First-principles data

| Crystal | Symmetry | System | Functional | Remark | Volume [Å³ per atom] | measured |
|---|---|---|---|---|---|---|
| Ni4Bi3Sb | P-6m2 | +1.5% uniaxial strain along [1-100] | PET-MAD-S 1.6 (machine-learned potential) | - | 18.9 | - |
| InGa3N4 | Cm | -1% biaxial strain in the (100) plane | GFN1-xTB (tight binding) | - | 13.7 | - |
| ordered Ba₀.₅Sr₀.₅Pt₅ | P6/mmm, No. 191 | biaxial ε∥ = +1%, (0001) plane | PBE | - | 19.6 | - |
| Ba₂ZnSb₂ | Ibam, No. 72 | biaxial ε∥ = +1%, (001) plane | PBEsol | - | 35.2 | unstrained Ba2ZnSb2 (Ibam): volume 35.37 Å³/atom (200 K, diffraction) |
| ordered CdS₀.₅Se₀.₅ | R3m, No. 160 | biaxial ε∥ = +3%, (0001) plane | PET-OMAD-S (machine-learned potential) | - | 27.3 | - |
| PtNiSi | F-43m, No. 216 | 10 GPa | PBE | - | 14.0 | - |
| SrHf₇ | Pmm2, No. 25 | biaxial ε∥ = +0.75%, (001) plane | SevenNet-0 (machine-learned potential) | doubtful: it relaxed to a cell whose proportions differ from the given one's by over 8% | 24.8 | - |
| AuNiO₂ | P6₃/mmc, No. 194 | +1.5% uniaxial deformation along [1-100] | PBEsol | - | 11.2 | - |